{"compound": "NaNiO2", "space_group": "P63/mmc", "method": "DFT-PBE", "DOS near E_F (about ±0.2 eV) [states/eV per atom]": 0.930, "highest spin moment of any atom [Bohr magnetons]": 0.000, "spin polarization near the Fermi level [%]": 94.18, "lab value": "NaNiO2 (monoclinic Jahn-Teller distorted layered structure, C2/m): ordered moment = 1 μB (powder, for Ni, neutron diffraction)"}
{"compound": "Cd3ZnS2Se2", "space_group": "Cm, no. 8", "method": "DFT-PBEsol", "hole effective mass (harmonic mean over directions) [m₀]": 0.250}
{"compound": "Fe3Co4Pt", "space_group": "Cmmm, no. 65", "system": "-1.2% [001] uniaxial strain", "method": "MACE-MPA-0 (machine-learned potential)", "mean atomic volume [A^3/atom]": 12.2}
{"compound": "ScTaO4", "space_group": "P-4m2, no. 115", "system": "under 2.5 GPa pressure", "method": "DFT (LDA)", "calculated bandgap [eV]": 2.49}
{"compound": "β-Mg3As2", "system": "(10-10) in-plane biaxial strain of +1%", "method": "revTPSS", "hole effective mass (harmonic mean over directions) [m₀]": 0.195, "strain energy per atom [meV per atom]": 1.129, "mean in-plane stress σ_∥ (positive = tensile) [GPa]": 0.846}
{"compound": "BVC2", "space_group": "P63mc", "method": "mBJ", "calculated bandgap [eV]": 0.00}
{"compound": "PbAs2S4", "space_group": "Pnma, no. 62", "system": "-0.75% [001] uniaxial strain", "method": "DFT-PBE", "mean atomic volume [A^3/atom]": 23.6, "lab value": "unstrained PbAs2S4 (Pnma): volume = 23.16 Å³/atom (diffraction)"}
{"compound": "Pd4SiGe", "space_group": "P-6m2, no. 187", "system": "using the Co4SiGe cell parameters", "method": "DFT-PBEsol", "calculated bandgap [eV]": 0.00}
{"compound": "GaInNAs", "space_group": "P3m1, no. 156", "method": "DFT-PBEsol", "DOS near E_F (about ±0.2 eV) [states/eV per atom]": 0.105}
{"compound": "w-BN", "space_group": "P63mc", "method": "PBE0", "calculated minimum direct band gap [eV]": 10.73, "lab value": "BN (hexagonal (h-BN), P63/mmc): smallest direct gap = 6.45 eV (film, doped, 300 K, photocurrent excitation spectroscopy)"}
{"compound": "CaMg4Y", "space_group": "P-6m2, no. 187", "system": "(0001)-plane biaxial strain: +1.6%, cell clamped out of plane", "method": "DFT-PBEsol", "DOS near E_F (about ±0.4 eV) [states/eV per atom]": 0.848, "strain energy per atom [meV per atom]": 3.584, "mean in-plane stress σ_∥ (positive = tensile) [GPa]": 1.359}
{"compound": "BCT-ZnO", "method": "DFT (LDA)", "mean atomic volume [A^3/atom]": 12.0, "lab value": "ZnO (P63mc): volume = 11.80 Å³/atom (diffraction)"}
{"compound": "Na2H8AsPO10", "space_group": "Pm, no. 6", "method": "HSE06@PBE", "calculated bandgap [eV]": 6.38}
{"compound": "antiferrodistortive SrTiO3", "system": "(001) in-plane biaxial strain of -3%", "method": "DFT (LDA)", "electron effective mass [m₀]": 0.65, "lab value": "unstrained SrTiO3 (I4/mcm): electron mass = 1.5 m_e (single crystal, quantum oscillations)"}
{"compound": "TlSe-type InTlTe2", "space_group": "I4/mcm, no. 140", "method": "DFT-PBEsol", "remark": "doubtful", "DOS near E_F (about ±0.2 eV) [states/eV per atom]": 0.334}
{"compound": "Mg5Se2Te3", "space_group": "Cm, no. 8", "method": "WC", "remark": "doubtful", "hole effective mass (harmonic mean over directions) [m₀]": 0.478}
{"compound": "Sn5C3Ge2", "space_group": "P3m1, no. 156", "method": "PET-MAD-S 1.6 (machine-learned potential)", "bulk modulus B_0 [GPa]": 46}
{"compound": "In3PAsSb", "space_group": "P3m1, no. 156", "method": "PET-OMat-S (machine-learned potential)", "shear modulus (VRH average) [GPa]": 21.50, "E_Hill [GPa]": 55.64, "elastic stiffness coefficient c11 [GPa]": 76.91, "elastic stiffness coefficient c12 [GPa]": 29.73, "elastic stiffness coefficient c13 [GPa]": 26.36, "elastic stiffness coefficient c33 [GPa]": 86.40}
{"compound": "Tl2Se", "system": "free-standing 2D crystal", "method": "WC", "ionization potential (IP) [eV]": 4.35}
{"compound": "Y2Mg3Zn5", "space_group": "Amm2", "method": "PET-MAD-S 1.6 (machine-learned potential)", "remark": "without LO-TO splitting", "maximum zone-center phonon frequency (no LO-TO splitting) [cm-1]": 316}
{"compound": "YNbO4", "space_group": "I-4m2, no. 119", "method": "DFT-PBEsol", "mean atomic volume [A^3/atom]": 14.5, "lab value": "YNbO4 (C2/c): volume = 12.22 Å³/atom (diffraction)"}
{"compound": "GaAlAsSb", "space_group": "R3m, no. 160", "system": "(0001) in-plane biaxial strain of -0.8%", "method": "MACE-MPA-0 (machine-learned potential)", "mean atomic volume [A^3/atom]": 26.1}
{"compound": "CaCdO2", "space_group": "P4/mmm, no. 123", "method": "HSEsol", "calculated bandgap [eV]": 0.00, "lab value": "Cd0.5Ca0.5O (alloy, Fm-3m): optical gap = 2.83 eV"}
{"compound": "Ni", "space_group": "Im-3m", "method": "DFT (r2SCAN)", "DOS near E_F (about ±0.2 eV) [states/eV per atom]": 1.144, "average Fermi velocity [10⁵ m/s]": 3.751, "spin polarization near the Fermi level [%]": -73.23, "highest spin moment of any atom [Bohr magnetons]": 0.645, "lab value": "Ni (Fm-3m): ordered moment = 0.6 μB (for Ni, reduced to saturation at 0 K)"}
{"compound": "SnGeSc4Te8", "system": "sheet", "method": "DFT-PBE", "average nearest-neighbor distance ⟨d_NN⟩ [Å]": 2.871, "out-of-plane distance between the outermost atoms [Å]": 11.46, "a-axis lattice constant [Å]": 4.139, "b-axis length [Å]": 7.167, "mean bond length between the Sc site and its 6 nearest neighbours [Å]": 2.955}
{"compound": "Sr2PdTeO6", "space_group": "I4/m, no. 87", "system": "using the Sr2NiTeO6 cell parameters", "method": "DFT-PBEsol", "DOS near E_F (about ±0.2 eV) [states/eV per atom]": 0.225}
{"compound": "GeCrTe3", "space_group": "R-3", "method": "PBE+D3(BJ)", "mean atomic volume [A^3/atom]": 26.5, "lab value": "volume = 27.36 Å³/atom (270 K, diffraction)"}
{"compound": "HfFeCo3Ni3", "space_group": "P4mm, no. 99", "method": "PET-OMat-S (machine-learned potential)", "bulk modulus B_0 [GPa]": 173}
{"compound": "Ga2PCl", "space_group": "P-6m2", "method": "DFT-PBE", "hole effective mass (harmonic mean over directions) [m₀]": 1.030}
{"compound": "AgCuS", "space_group": "Cmcm, no. 63", "system": "[100] axis strained by +2.4%, remaining dimensions unchanged", "method": "DFT (r2SCAN)", "average nearest-neighbor distance ⟨d_NN⟩ [Å]": 2.332, "shortest Cu–neighbor distance in the first coordination shell [Å]": 2.280, "maximum first-shell bond length around copper [Å]": 2.315}
{"compound": "Sc3InGaN5", "space_group": "I4mm", "method": "DFT-PBE", "mean atomic volume [A^3/atom]": 11.7}
{"compound": "HfTiSe4", "space_group": "Pc", "method": "DFT-PBEsol", "formation enthalpy [eV atom⁻¹]": -1.05}